Computed values

1. In₆P₄SbAs [Cm], +1.5% equibiaxial strain in (010): DFT (r2SCAN) V/N 28 Å^3/atom
2. half-Heusler HfPtGe [F-43m], at 15 GPa: SCAN V/N 17 Å^3/atom
3. B7N6Sb [R3m]: DFT (PBEsol) V/N 8 Å^3/atom
4. Ru₃RhSn₈ [P422]: DFT (PBEsol) V/N 19 Å^3/atom
5. mercury(II) cyanamide [P2₁/c]: rVV10 V/N 16 Å^3/atom; vs lab value: volume 15.25 Å³/atom (diffraction)
6. Ca3As2 [P-3m1]: WC V/N 28 Å^3/atom
7. ordered ZnS₀.₅Se₀.₅ [P3m1], +1% equibiaxial strain in (0001): Stillinger-Weber (force field) V/N 22 Å^3/atom
8. TaGe [P6̄m2]: SCAN V/N 16 Å^3/atom
9. Zr₃Rh₆Fe₂Co [C2/m]: DFT (r2SCAN) (remark: not the ground state; doubtful) V/N 15 Å^3/atom
10. CuCNS [P63mc], +1% biaxial strain in the (10-10) plane: optPBE-vdW V/N 18 Å^3/atom; vs lab value: unstrained CuCNS (Pbca): volume 16.53 Å³/atom (diffraction)
11. rhombohedral sulfur: rVV10 V/N 23 Å^3/atom; vs lab value: volume 23.56 Å³/atom (183 K, diffraction)
12. KNaCs₂Se₂ [P4mm]: hybrid DFT (HSE06) V/N 41 Å^3/atom